With DFT-r2SCAN, we obtain for cubic RbBaLuTeO6 in #216 a bulk modulus B of 143 GPa.
Calculations on KCuHfS3 in Cmcm with DFT-r2SCAN yield a shear modulus of 29 GPa and a Young's modulus E of 72 GPa.
With DFT-r2SCAN, we obtain for trigonal Ca(BrO3)2 in #147 a V/N of 16.0 A^3/atom.
Calculations on tetragonal nickel selenide NiSe in #129 with r²SCAN+rVV10 yield a V/N of 17.8 A^3/atom. When NiSe (P63/mmc) is measured, the volume is 15.55 Å³/atom (diffraction).
Calculations on triclinic AlGe3MoN5 in #2 with DFT-r2SCAN yield a ρ_calc of 4.70 g cm⁻³, a ΔE vs. competing phases of 302 meV per atom and a cohesive energy E_c of 4.72 eV per atom.
Calculations on triclinic NiBF6 in #2 with r²SCAN+U yield a ρ_calc of 3.36 g cm⁻³ and a ΔE vs. competing phases of 33 meV per atom.
With DFT-r2SCAN, we obtain for monoclinic intermetallic Ta2Ru3 in #10 a shear modulus of 106 GPa and a Young's modulus E of 280 GPa.
With DFT-r2SCAN, we obtain for cubic Ca2Si a ρ_calc of 1.96 g cm⁻³, a ΔE vs. competing phases of -43 meV per atom and a cohesive energy E_c of 3.49 eV per atom. When Ca2Si (PbCl2 type, Pnma) is measured, the density is 2.17 g/cm³.
Calculations on GeS2 in P6222 with r²SCAN+rVV10 yield a bulk modulus B of 19 GPa. In the lab, GeS2 (amorphous) shows a bulk modulus of 13.5 GPa.
Calculations on the (120) surface of MgZnSe2 in Pna21 with DFT-r2SCAN yield a surface energy per unit area of 0.43 J/m2.
Calculations on zinc blende AlN with DFT-r2SCAN yield a ρ_calc of 3.26 g cm⁻³, a ΔE vs. competing phases of 24 meV per atom and a cohesive energy E_c of 5.80 eV per atom. Measurements on AlN (2H, P63mc) find a density of 3.26 g/cm³. Measurements on AlN (P63mc) find a cohesive energy of 5.76 eV per atom (heats of formation).
With an optimally tuned hybrid (PBE-based), we obtain for α-CaF2 a calculated difference between the minimum direct gap and the fundamental gap with the optimally tuned hybrid functional of 0.28 eV, a tuned fraction of short-range exact exchange of 44.8 % and a spatial spread of the Wannier orbital on which the hybrid functional is tuned of 0.65 Å².
Calculations on cubic manganese silicide Mn3Si in #221 with DFT-r2SCAN yield a stabilization energy of the unstrained magnetic structure relative to the lowest collinear state of 89.3 meV per magnetic atom.
With r²SCAN+rVV10, we obtain for orthorhombic CuTiO2(TeO3) in #33 a magnetic moment per atom of 0.00 μB/atom.
Calculations on tetragonal intermetallic ScZr2NbFe8 (110) in #115 with r²SCAN+rVV10 yield a surface energy per unit area of 2.78 J/m2.
Calculations on Cu2Cd(BO3)2 in I-42m with r²SCAN+U yield a ρ_calc of 4.83 g cm⁻³ and a ΔE vs. competing phases of 64 meV per atom.
With r²SCAN+U, we obtain for monoclinic nickel indium oxide Ni2In2O5 in #13 a formation enthalpy of -1.56 eV per atom.
Calculations on the (211) surface of Li6Nb4Mn5H30 in I4 with DFT-r2SCAN yield a surface energy per unit area of 0.65 J/m2.
Calculations on tetragonal chromium hafnium fluoride CrHfF6 (001) in #139 with DFT-r2SCAN yield a surface energy per unit area of 0.18 J/m2.
Calculations on tetragonal scandium carbide Sc4C3 in #139 with DFT-r2SCAN yield a shear modulus of 86 GPa and a Young's modulus E of 211 GPa.
Calculations on orthorhombic calcium iron carbide CaFeC2 in #38 with DFT-r2SCAN yield a ρ_calc of 3.79 g cm⁻³, a ΔE vs. competing phases of 111 meV per atom and a cohesive energy E_c of 5.56 eV per atom.
With DFT-r2SCAN, we obtain for rhombohedral vanadium chromium carbide V2Cr2C3 in #166 a magnetic moment per atom of 0.00 μB/atom.
With r²SCAN linear response, we obtain for cubic Ag3B7O13Cl in #219 (transition: Néel) a Curie-Weiss temperature from linear response of -75 K.
With r²SCAN+rVV10, we obtain for monoclinic iron lead antimonide FePb2Sb in #12 a V/N of 27.1 A^3/atom.
Calculations on triclinic calcium hafnium oxide Ca2Hf5O12 in #2 with DFT-r2SCAN yield a magnetic moment per atom of 0.00 μB/atom.
Calculations on tetragonal lanthanum magnesium gallium telluride LaMgGaTe4 in #82 with r²SCAN+rVV10 yield a ρ_calc of 5.53 g cm⁻³, a ΔE vs. competing phases of 81 meV per atom and a cohesive energy E_c of 3.76 eV per atom.
With r²SCAN+rVV10, we obtain for AgCu2AsS4 in I-4 a magnetic moment per atom of 0.00 μB/atom.
Calculations on tetragonal intermetallic LiFe3Al4 in #139 with DFT-PBEsol yield a ρ_calc of 4.95 g cm⁻³, a ΔE vs. competing phases of 28 meV per atom and a Fermi-level density of states of 0.80 per eV per atom.
Calculations on D8₈ Mn5Si3 with DFT-r2SCAN yield a bulk modulus B of 147 GPa.
Calculations on orthorhombic aluminum tin oxide Al2SnO5 in #63 with r²SCAN+rVV10 yield a V/N of 10.9 A^3/atom.
Calculations on tetragonal vanadium oxide V2O5 in #129 with r²SCAN+U+rVV10 yield a ρ_calc of 3.44 g cm⁻³. Experiment gives V2O5 (Pmmn) a density of 3.36 g/cm³ (293 K).
Calculations on triclinic RbInGeCl6 in #2 with DFT-r2SCAN yield a magnetic moment per atom of 0.00 μB/atom.